DFT results

| Compound | Symmetry | Method | Remark | Result | expt. |
|---|---|---|---|---|---|
| CdXe₂Br₂ | R3̄m | HSE06 | - | theoretical band gap 4.49 eV | - |
| C₆H₃N₂Cl | P1 | r2SCAN+D4 | - | E_form 0.25 eV atom⁻¹ | - |
| V₂CrO₄ | I4₁/amd | r2SCAN | - | magnetic moment per atom 1.14 μ_B/atom | - |
| CsTbCdTe3 | Cmcm | r2SCAN | 4f moments left out | magnetic moment per atom 0.00 μ_B/atom | - |
| ZnBa₂TeO₆ | Fm3̄m | r2SCAN | - | K0 133 GPa | ZnBa2TeO6 (12-layer polytype, R-3m): bulk modulus 108 GPa (powder, synchrotron X-ray diffraction in a diamond anvil cell with neon) |
| ScCo₂NaO₆ | Pmc2₁ | r2SCAN | - | theoretical density 5.06 g cm⁻³; energy relative to competing phases 148 meV/atom; cohesive energy (E_coh) 4.99 eV atom⁻¹ | - |
| VRb₂F₄ | I4/mmm | r2SCAN+U | - | E_form -3.03 eV atom⁻¹ | - |
| Nb₂Se₃S | R3m | optB86b-vdW | - | magnetic moment per atom 0.00 μ_B/atom | - |
| Gd₆SiSb₂ | P6̄2m | PBE | - | magnetic moment per atom 5.23 μ_B/atom | - |
| Al₃Pb₃SbSi₂O₁₄ | P321 | DD-r2SCANH with spin-orbit coupling | - | theoretical band gap 5.02 eV | - |
| N₂H₈Br₄ | Cmce | r2SCAN+rVV10 | - | theoretical band gap 2.06 eV | - |
| PtRhHfSc | F4̄3m | PBE | - | volume per atom 17.8 Å³/atom | - |
| CoRb₂O₃ | Cmcm | r2SCAN+U | - | E_form -1.35 eV atom⁻¹ | - |
| AgV3S6 | P31m | PBEsol | - | E_form -0.82 eV atom⁻¹ | - |
| Nb₂CuAcO₇ | Amm2 | r2SCAN | - | volume per atom 14.9 Å³/atom | - |
| MoRb₃Cl₆ | R3̄ | r2SCAN+U | - | E_form -1.90 eV atom⁻¹ | - |